Calculated properties

RPBE run on LiPd₂Sn (Fm-3m), (110) surface, 4.5-Å-thick slab finished: WF = 3.94 eV
DFT (PBEsol) run on Hf₃N₄ (hafnium(IV) nitride) (Fd-3m) finished: volume per atom = 12.9 Å³ per atom [lab value: Hf3N4 (I-43d): volume 10.75 Å³/atom (diffraction)]
DFT (PBE) run on NbSi₃C₄ (P3m1) finished: lattice parameter along the a axis = 3.158 angstrom, lattice constant c = 10.64 angstrom, ρ = 4.071 g/cc, average distance from each atom to its closest neighbor = 1.926 angstrom, mean bond length at the Nb site for 4-fold coordination = 2.080 angstrom
rev-vdW-DF2 run on NbMoSe4 (P-6m2), neutral Mo-on-Nb antisite, 24-atom cell finished: DOS near EF (about ±0.4 eV) = 0.388 states/eV per atom
rSCAN run on orthorhombic barium iodide (Pnma) finished: calculated minimum vertical band gap = 3.916 eV
SevenNet-0 (machine-learned potential) run on Mg2Pb3SnS6 (P3m1), Te substituting for S (site 2 of 6), 1 in 18 finished: energy of substitution = 0.69 eV
revPBE run on IrCoGeSi (P2₁), (100) surface, 4.7-Å-thick slab finished: WF = 4.57 eV
DFT (PBE) run on AlN (F-43m), (110) surface, 9.3 Å film finished: E_vac − E_CBM = 2.91 eV [lab value: AlN (phase not stated): electron affinity 1.9 eV (clean surface, approximate)]
HSE06@PBE run on polar orthorhombic zirconium dioxide, (100) surface, 10.4-Å-thick slab finished: calculated E_gap = 5.46 eV [lab value: bulk ZrO2 (phase not stated): band gap 5.8 eV (indirect)]
DFT (PBEsol) run on ZrTiN (Cmmm) (remark: without LO-TO splitting) finished: highest phonon wavenumber at q = 0 (without LO–TO splitting) = 595 cm^-1
PBE+D3(BJ) run on InSe (indium monoselenide) (R3m), two-dimensional crystal, layer count 1 finished: cleaving energy = 0.31 J m⁻²
DFT-LDA run on SrHfSb₂ (R-3m) finished: DOS near EF (about ±0.4 eV) = 0.267 states/eV per atom
PET-OMat-S (machine-learned potential) run on Tl₃AsSe₂S (Cm), neutral S_Se defect, 28-site supercell, all Δμ = 0 relative to the elemental phases finished: formation enthalpy = 0.01 eV
HSE06@PBE run on Ga2SeS (R3m), sheet, 2 layers finished: calculated minimum vertical band gap = 2.370 eV
PET-OMAD-S (machine-learned potential) run on ScHf₃Al₁₂ (P4mm), neutral V_Al defect (site 1 of 8), 32-site supercell, all Δμ = 0 relative to the elemental phases finished: formation enthalpy = 1.73 eV
EAM (force field) run on AlCu (R-3m), (10-10) surface, 4.0-Å-thick slab finished: surface energy σ = 1.42 J m⁻²